Computed values

DFT (r2SCAN) gives Mg4CuGa (space group I422, tetragonal) (at 2 GPa) a ΔV/V0 of -3.222 %. DFT (r2SCAN) predicts that Ca2PtO4 (space group Cmmm, orthorhombic) has an enthalpy of formation of -2.2 eV atom⁻¹. r2SCAN+rVV10 gives MoZr2Se3Te3 (space group P3m1, trigonal) a N(E) within ~0.2 eV of EF of 0.284 states/eV per atom. MS1 predicts that Co3Pt2PdNi2 (space group Pmmm, orthorhombic) has a reflectance at 589 nm of 65.09 %, an index of refraction n for 589 nm light of 2.815, a k (589 nm) of 4.207, an index of refraction n for 193 nm light of 1.229 and a k (193 nm) of 1.756. Stillinger-Weber (force field) predicts that Cd2Zn4S2TeSe3 (space group Cm, monoclinic) (-2% uniaxial strain along [001]) has an E_strain of 2.923 meV per atom and an applied uniaxial stress (σ > 0 for tension) of -1.893 GPa. LAK gives ordered CsCaP0.5As0.5 (space group P4mm, tetragonal) a reciprocal of the direction-averaged inverse hole effective mass of 1.318 mₑ. r2SCAN+D3(BJ) gives Ta2SnS4Se2 (space group P3m1, trigonal) (+1.2% biaxial strain in the (0001) plane) a cell volume per atom of 22 Å³ per atom. HSE06@PBE predicts that ordered In0.5Ga0.5P0.75As0.25 (space group Pm, monoclinic) (-0.75% biaxial strain in the (001) plane) has a calculated direct band gap of 1.009 eV. MACE-MPA-0 (machine-learned potential) predicts that IrCo5Ag2 (space group Amm2, orthorhombic) has a G_VRH of 26.32 GPa, a Young's modulus E in the Hill approximation of 74.69 GPa, a Poisson's ratio (Voigt–Reuss–Hill average) of 0.419, a longitudinal wave speed cL in a polycrystal of 4.149 km s⁻¹, a S-wave velocity of the polycrystalline material of 1.548 km s⁻¹ and a Debye temperature derived from elastic moduli of 220.9 K. DFT-PBEsol predicts that RuRhNiIr (space group Cmm2, orthorhombic) has a calculated Eg of 0.0 eV. TM gives Co2Ag2Cu3 (space group R3m, rhombohedral) (at 9 GPa) a N(E) within ~0.2 eV of EF of 0.539 states/eV per atom, a spin polarisation in the vicinity of the Fermi level of -45.59 % and a maximum spin magnetic moment on a single atom of 1.740 Bohr magnetons. PET-MAD-S 1.6 (machine-learned potential) predicts that NbPtCu4 (space group F-43m, cubic) (+3.6% biaxial strain in the (001) plane) has a cell volume per atom of 13 Å³ per atom. DFT (r2SCAN) gives LuAg2O4 (space group I4_1/a, tetragonal) a cell volume per atom of 12 Å³ per atom. SG4 predicts that PdAl (space group Cmcm, orthorhombic) (on the lattice of AuAl) has a N(E) within ~0.2 eV of EF of 0.424 states/eV per atom and an average Fermi velocity of 7.814 10⁵ m/s. HSE06+D3(BJ) predicts that C17H22B10 (space group P-1, triclinic) (at 1.5 GPa) (remark: doubtful) has a reciprocal of the direction-averaged inverse hole effective mass of 3.070 mₑ. hybrid DFT (HSE06) predicts that RbSbSeTe (space group R3m, rhombohedral) (on the lattice of KSbSeTe) has a calculated direct band gap of 1.894 eV. DFT-PBEsol gives Al6TeO12 (space group R-3) a cell volume per atom of 9 Å³ per atom. DFT-PBEsol predicts that RuNi3Cu3Al (space group R3m, rhombohedral) has a cell volume per atom of 12 Å³ per atom. PET-OMat-S (machine-learned potential) gives Mn5B2 (space group C2/c) a Debye temperature derived from elastic moduli of 589.6 K. BEEF-vdW gives Al6PSb5 (space group Pmmm, orthorhombic) a N(E) within ~0.4 eV of EF of 0.496 states/eV per atom. DFT (LDA) predicts that Mg6SnO8 (space group Fm-3m) has an enthalpy of formation of -2.8 eV atom⁻¹. PET-OMat-S (machine-learned potential) gives In4B2P5Sb (space group P3m1) a minimum optical phonon frequency ω_min at the Γ point (imaginary modes negative) of 25.78 1/cm. PBEsol0 gives Hf3S5Se (space group Cm, monoclinic) a calculated Eg of 2.3 eV. When Hf3S5Se (alloy, P-3m1) is measured, the band gap is 1.73 eV (300 K, optical absorption edge). mBEEF gives ordered Mg0.6Hg0.2Zn0.2S (space group R3m, rhombohedral) (remark: doubtful: it includes the strain energy of another functional's geometry) an enthalpy of formation of -1.2 eV atom⁻¹.